La4Y8Pd2In3 (space group I4/mmm) / r²SCAN / formation enthalpy -0.45 eV atom⁻¹
AuCu3-type YSn₃ (space group Pm3̄m, #221) / GGA-PBE / formation enthalpy -0.43 eV atom⁻¹ [observed: formation enthalpy -209.2 kJ/mol, or -0.5421 eV/atom (calorimetry)]
double perovskite barium nickel tungstate / r²SCAN+rVV10 / formation enthalpy -2.69 eV atom⁻¹
Na₃Pd₂Sb (space group Amm2, #38) / r²SCAN / formation enthalpy -0.33 eV atom⁻¹
K2MnF6 (space group Fm-3m) / r²SCAN+U / formation enthalpy -2.93 eV atom⁻¹
CsHfF₅ (space group P4/mmm, #123) / r²SCAN / formation enthalpy -3.80 eV atom⁻¹
ordered LiBr₀.₅Cl₀.₅ (space group I4̄2d, #122) / r²SCAN+rVV10 / formation enthalpy -1.91 eV atom⁻¹
Ta₄C₂PCl (space group P3̄m1, #164) / r²SCAN+rVV10 / formation enthalpy -0.90 eV atom⁻¹